Crystal & Symmetry & Case & Functional & Remark & Result & observed \\
\hline
Al2In2NPAs2 & Amm2 & - & r2SCAN & - & ρ$_{calc}$ 4.695 g cm⁻³; average distance from each atom to its closest neighbor 2.248 Å; lattice parameter a 3.986 Å; lattice parameter b 7.723 Å; unit-cell parameter c 10.99 Å; mean nearest-neighbour distance of Al 1.940 Å & - \\
ordered Ge$_{0.5}$Sn$_{2.5}$C & Pmm2 & - & HSE06 & - & cell volume per atom 23 Å³ per atom & - \\
MgCd$_2$S$_2$Te & P3m1 & - & DSH & - & calculated band gap E$_g$ 1.5 eV & - \\
Sc2PbSnO6 & R3 & +2% biaxial strain in the (0001) plane & SevenNet-l3i5 (machine-learned potential) & - & softest optical mode frequency at q = 0 (negative if unstable) 71.45 cm^-1 & - \\
Sc$_2$InN$_3$ & I4/mmm & - & GW (G₀W₀@HSE06) & - & calculated band gap E$_g$ 1.7 eV & - \\
Al$_3$NPAs & P3m1 & +1% biaxial strain in the (11-20) plane & HSE12 & - & calculated min. direct gap 0.359 eV; E$_{strained}$ − E$_{unstrained}$ 2.665 meV/atom; mean in-plane normal stress in the tension-positive convention 2.323 GPa & - \\
Ti4Ag & I4/mmm & - & r2SCAN & - & cell volume per atom 17 Å³ per atom & - \\
B19 MoRh & - & +2.4% uniaxial strain along [010], other dimensions held & HISS & without LO-TO splitting & ω$_{max}$(Γ) 223 cm^-1 & - \\
CdAl$_2$Te$_4$ & P$\bar{4}$2m & - & revTPSS & doubtful: it includes the strain energy of another functional's geometry & formation energy per atom -0.4 eV atom⁻¹ & - \\
CdAlSbSe & R3m & - & MACE-MPA-0+D3(BJ) (machine-learned potential) & - & bulk modulus B 50 GPa & - \\
YCo$_3$B$_2$ & P6/mmm & at 15 GPa & LAK & - & DOS within ~0.2 eV of E$_F$ 0.475 states/eV per atom & - \\
TiVAlN & P$\bar{6}$m2 & - & PET-MAD-S 1.6 (machine-learned potential) & without LO-TO splitting & ω$_{max}$(Γ) 564 cm^-1 & - \\
ordered Mg$_{0.25}$Zn$_{0.75}$Se & R3m & on the lattice of CdZn3Se4 & CAM-B3LYP & - & calculated min. direct gap 4.891 eV & - \\
thortveitite-type Sc2Ge2O7 & C2/m & +1.5% biaxial strain in the (100) plane & rigid-ion Morse (force field) & - & cell volume per atom 13 Å³ per atom & - \\
Nb2CuAl & I4/mmm & - & PBEsol & - & DOS within ~0.2 eV of E$_F$ 0.562 states/eV per atom; avg. Fermi velocity v$_F$ 4.616 10⁵ m/s; Voigt–Reuss–Hill shear modulus 55.09 GPa; polycrystalline Young's modulus (Hill) 148.8 GPa; elastic stiffness coefficient c$_{11}$ 193.0 GPa; elastic stiffness coefficient c$_{12}$ 158.8 GPa & - \\
ordered Ta$_{0.5}$Nb$_{0.5}$W & F$\bar{4}$3m & - & vdW-DF & doubtful & avg. Fermi velocity v$_F$ 6.622 10⁵ m/s & - \\
Cd$_4$Co & I4/m & - & SevenNet-l3i5 (machine-learned potential) & - & elastic stiffness coefficient c$_{11}$ 51.73 GPa; elastic stiffness coefficient c$_{12}$ 47.82 GPa; elastic stiffness coefficient c$_{13}$ 50.87 GPa; elastic stiffness coefficient c$_{33}$ 75.42 GPa; elastic stiffness coefficient c$_{44}$ 20.57 GPa & - \\
In$_2$Ga$_2$PAs$_3$ & P3m1 & - & PET-OMat-S (machine-learned potential) & - & formation energy per atom -0.2 eV atom⁻¹ & - \\
Al$_2$ZrN$_2$ & R$\bar{3}$m & - & r2SCAN+D3(BJ) & - & cell volume per atom 11 Å³ per atom & - \\
Hg$_7$S$_2$Se$_3$Te$_2$ & R3m & - & Stillinger-Weber (force field) & - & Voigt–Reuss–Hill shear modulus 17.04 GPa; polycrystalline Young's modulus (Hill) 45.98 GPa; elastic stiffness coefficient c$_{11}$ 72.91 GPa; elastic stiffness coefficient c$_{12}$ 38.99 GPa; elastic stiffness coefficient c$_{13}$ 37.89 GPa; elastic stiffness coefficient c$_{33}$ 82.35 GPa & - \\
LaAuPd$_2$ & R3m & on the lattice of LaAuCu2 & PBEsol & - & DOS within ~0.2 eV of E$_F$ 0.578 states/eV per atom; avg. Fermi velocity v$_F$ 3.798 10⁵ m/s & - \\
PbGe$_2$Si$_2$ & R3m & - & PBEsol & - & elastic stiffness coefficient c$_{33}$ 122.3 GPa; elastic stiffness coefficient c$_{44}$ 32.80 GPa; Voigt-Reuss-Hill Poisson ratio ν$_{VRH}$ 0.255; longitudinal acoustic velocity (polycrystalline average) 4.427 km s⁻¹; polycrystalline shear wave velocity 2.538 km s⁻¹; Debye temperature derived from elastic moduli 288.1 K & - \\
ordered In$_{0.5}$Al$_{0.5}$N & R$\bar{3}$m & +1.6% biaxial strain in the (11-20) plane, other dimensions held & r2SCAN & - & average distance from each atom to its closest neighbor 2.154 Å; smallest first-neighbour distance of nitrogen 2.100 Å; distance from nitrogen to the furthest atom in its first coordination sphere 2.315 Å & - \\
Au$_2$SiS$_3$ & Cmc2$_1$ & - & rVV10 & - & softest optical mode frequency at q = 0 (negative if unstable) 34.22 cm^-1 & - \\
TiRhAl$_2$ & P4mm & - & PET-OMat-S (machine-learned potential) & - & formation energy per atom -0.6 eV atom⁻¹ & - \\
monoclinic digallium trisulfide & Cc & +1.2% biaxial strain in the (001) plane & r2SCAN+D4 & - & calculated min. direct gap 2.314 eV & unstrained Ga2S3 (monoclinic, Cc): band gap 3.05 eV (single crystal, 300 K, thermoreflectance) \\
Mg$_3$Sc$_4$Al & P4/mmm & - & PBEsol & - & electrical resistivity at 300 K 50 micro-ohm cm & - \\
RbVOBr$_4$ & C2 & - & PBEsol & doubtful & lattice parameter b 4.695 Å & - \\
Cd$_2$Al$_2$Se$_5$ & P$\bar{3}$m1 & - & rVV10 & - & elastic stiffness coefficient c$_{44}$ 12.19 GPa; Voigt-Reuss-Hill Poisson ratio ν$_{VRH}$ 0.309 & - \\
MgZnGe$_2$As$_4$ & I$\bar{4}$ & - & PBEsol+D3(BJ) & - & formation energy per atom -0.1 eV atom⁻¹ & - \\
SrAg$_2$Te$_2$ & P$\bar{3}$m1 & - & r2SCANh & - & calculated band gap E$_g$ 1.9 eV & - \\
LiCu$_2$Rh$_3$S$_6$ & R$\bar{3}$ & - & SCAN & doubtful: it includes the strain energy of another functional's geometry & formation energy per atom -0.6 eV atom⁻¹ & - \\